DFT results

AgCr2S4 (space group R3m, no. 160) by r2SCAN+rVV10 → density 4.55 g/cm³, energy above competing phases 61 meV/atom, cohesive energy 4.02 eV/atom, states at Fermi level 0.43 per eV per atom
T-lanthanum cuprate (space group I4/mmm, no. 139), double counting: following, kelvin: 600 by PBEsol+DMFT at 600 K, paramagnetic → lasting local moment by DMFT 0.8 μB, largest instantaneous local moment along one axis by DMFT 0.92 μB
CoVF9 (space group P1) by r2SCAN+U → density 3.36 g/cm³, energy above competing phases 44 meV/atom
Ba3Cr2S6 (space group R-3m, no. 166) by r2SCAN → largest atomic moment 2.71 μB, magnetisation 0.00 T, lead of parallel spins over the best other order -57 meV per magnetic atom
Dy2Ge2Mg (space group P4/mbm, no. 127) by r2SCAN → volume 22 Å³ per atom
La3OSi (space group Pm-3m, no. 221) by r2SCAN → formation energy -1.5 eV per atom
F3FeNa4O2 (space group C2/m, no. 12) by r2SCAN+U → density 3.44 g/cm³, energy above competing phases 43 meV/atom
MgGeB2O6 (space group C2/c) by r2SCAN → volume 8 Å³ per atom
FNTa (space group Pmmn, no. 59) by r2SCAN → volume 13 Å³ per atom
BaVS3 (barium vanadium sulfide) (space group Fdd2, no. 43) by r2SCAN → density 4.09 g/cm³, cohesive energy 4.67 eV/atom [experimental value: BaVS3 (hexagonal, P63/mmc): density = 4.28 g/cm³ (X-ray diffraction)]
BN2U2 (space group Cmcm, no. 63) by r2SCAN → formation energy -1.3 eV per atom
AgSbS2 (silver antimony sulfide) (space group Fd-3m, no. 227) by HSE06 → formation energy -0.2 eV per atom [experimental value: AgSbS2 (phase not stated): formation enthalpy = -103 kJ/mol (298 K, EMF)]
PRhSe (space group P2_13, no. 198) by r2SCAN → electronic permittivity by r2SCAN 17.30
AlMn2Rh (space group I4/mmm, no. 139) by r2SCAN → net magnetic moment 0.0 μB per atom
ReTa (space group Pm-3m, no. 221), spin-restricted by r2SCAN → bulk modulus 299 GPa
AuCd (space group P4/m, no. 83), spin-restricted by r2SCAN → volume 19 Å³ per atom [experimental value: AuCd (Pm-3m): volume = 18.30 Å³/atom (diffraction)]
KLiN2O6 (space group R-3, no. 148) by r2SCAN → net magnetic moment 0.0 μB per atom
Cl6K2MnV (space group Pmc2_1, no. 26) by r2SCAN+U+rVV10 → formation energy -1.9 eV per atom
Au3Sb4Y3 (space group I-43d, no. 220), compare: elements by PBE → volume in PBE 24.62 Å³ per atom, formation energy in PBE -0.836 eV per atom [experimental value: volume = 23.66 Å³/atom (diffraction)]
Li4Ag2Ga (space group Pmma) by r2SCAN+rVV10 → net magnetic moment 0.0 μB per atom
CrO6Sr2W (space group P2_1/c, no. 14) by r2SCAN+U → density 6.94 g/cm³
AsPdZr (space group P-62m, no. 189), spin-restricted by r2SCAN → bulk modulus 152 GPa
Cl6Cs2InLi (space group R-3m, no. 166) by r2SCAN+rVV10 → density 3.65 g/cm³, energy above competing phases -21 meV/atom, cohesive energy 3.41 eV/atom
Co12Ni5Th2 (space group R-3m, no. 166) by r2SCAN → volume 13 Å³ per atom
MgO6V4 (space group C2/m, no. 12) by r2SCAN+rVV10 → volume 10 Å³ per atom
K4Se4Si (space group P-42_1c, no. 114) by r2SCAN → volume 33 Å³ per atom
Eu2IrRh (space group Fm-3m, no. 225) by r2SCAN → formation energy -0.3 eV per atom
C2PdRb2 (space group P-3m1, no. 164) by r2SCAN → formation energy 0.0 eV per atom
GdLaRhTe3 (space group Cmcm, no. 63) by r2SCAN → largest atomic moment 7.03 μB, magnetisation 0.00 T, size of the spin polarisation at Fermi level 0.0 %, lead of parallel spins over the best other order -2 meV per magnetic atom
BaCuLuSTe2 (space group Cmcm, no. 63) by HSE06 → theoretical band gap 1.3 eV
H4N2Na4 (space group Cm, no. 8) by r2SCAN → volume 13 Å³ per atom
MnNi8Sb (space group I41/a) by PBE → density 9.02 g/cm³, cohesive energy 4.52 eV/atom, states at Fermi level 1.15 per eV per atom